First-principles data

With optB86b-vdW, we obtain for CsAs$_4$O$_6$F (space group P6/mmm, No. 191) an atomic volume of 19 Å3/atom. Measurements on Ni6Si2B (P-62m) find a volume of 10.38 Å³/atom (diffraction). With r2SCAN, we obtain for Ni6Si2B (space group P-62m) an atomic volume of 10 Å3/atom. Calculations on CeMgSn (space group Pnma, No. 62) with r2SCAN yield an atomic volume of 28 Å3/atom. Experimentally, PuNi5 (P6/mmm) has a volume of 13.62 Å³/atom (diffraction). With r2SCAN, we obtain for PuNi$_5$ (space group P6/mmm, No. 191) an atomic volume of 13 Å3/atom. Experimentally, SbO2 (C2/c) has a volume of 12.66 Å³/atom (diffraction). Calculations on clinocervantite (antimony(III,V) oxide) with r2SCAN yield an atomic volume of 13 Å3/atom. With r2SCAN, we obtain for TmPt$_2$Sn (space group P6$_3$/mmc, No. 194) an atomic volume of 20 Å3/atom. With r2SCAN, we obtain for CoAu$_2$O$_2$ (space group P-3m1, No. 164) an atomic volume of 12 Å3/atom. As measured, AlOCl (Pmmn) has a volume of 16.71 Å³/atom (diffraction). With r2SCAN+D4, we obtain for aluminum oxide chloride (space group Pmmn, No. 59) an atomic volume of 15 Å3/atom.